Simulation summary

crystal & space group & case & method & remark & result & experiment \\
\hline
SiGe & Imm2 & - & GFN1-xTB (tight binding) & - & bulk modulus K 71 GPa & - \\
RuCo$_{2}$NiSi$_{8}$ & R3m & +2% (10$\bar{1}$0) biaxial strain & PET-OMat-S (machine-learned potential) & - & strain energy 6.154 meV/atom; mean in-plane normal stress in the tension-positive convention 3.640 GPa & - \\
ordered In$_{0.75}$Ga$_{0.25}$Se$_{0.75}$S$_{0.25}$ & P3m1 & (0001)-plane biaxial strain: +2%, cell clamped out of plane & PBE+D3(BJ) & - & computed E$_{g}$ (direct) 0.216 eV & - \\
silica (SiO$_{2}$) & Ima2 & +0.5% (001) biaxial strain & DFT-PBEsol & doubtful & lattice parameter a 10.04 Å; lattice constant b 8.560 Å; lattice constant c 5.107 Å & - \\
La$_{2}$YLuO$_{6}$ & P3m1 & - & r²SCAN+rVV10 & doubtful: it includes the strain energy of another functional's geometry & ΔE$_{f}$ -3.86 eV/atom & - \\
cubic chromium nitride & - & uniaxial [111] strain of -2% & SevenNet-0 (machine-learned potential) & not the ground state & volume per atom 9.0 Å^3/atom & unstrained CrN (Fm-3m): volume = 8.92 Å³/atom (diffraction) \\
ordered Ga$_{0.5}$Al$_{0.5}$Sb & R3m & - & GLLB-SC & - & conduction-band effective mass 0.05 mₑ & - \\
inverse perovskite La$_{3}$InN & - & - & SevenNet-l3i5 (machine-learned potential) & without LO-TO splitting & top zone-centre optical mode 150 cm-1 & - \\
rhombohedral antimony triiodide & - & - & r²SCAN+D3(BJ) & - & computed E$_{g}$ (direct) 2.238 eV & band gap = 2.3 eV \\
tungsten disulfide (WS$_{2}$) & - & sheet, in-plane ε$_{xx}$ = ε$_{yy}$ = +2% & DFT-HSE06 & - & computed E$_{gap}$ 1.85 eV & - \\
alpha-cristobalite germanium dioxide & P4$_{1}$2$_{1}$2 & - & DFT-PBEsol & doubtful & lattice constant c 7.188 Å & a = 4.99, c = 7.06 Å (α-cristobalite type) \\
MgCdZn2O4 & P3m1 & - & DFT-PBE & - & computed E$_{g}$ (direct) 0.485 eV & - \\
ScSi$_{2}$NbO$_{8}$ & I$\bar{4}$m2 & - & DFT-r2SCAN & - & ΔE$_{f}$ -3.19 eV/atom & - \\
ordered GaP$_{0.25}$As$_{0.75}$ & Amm2 & - & DFT-PBE & - & reciprocal of the direction-averaged inverse hole effective mass 0.076 mₑ & - \\
YSc$_{4}$In$_{3}$N$_{8}$ & Pm & +1% (001) biaxial strain & DFT-PBEsol & - & conduction-band effective mass 0.37 mₑ & - \\
Y$_{2}$MnVO$_{6}$ & P2$_{1}$/c & - & PBE+U & - & largest on-site spin moment 3.920 μ_B & - \\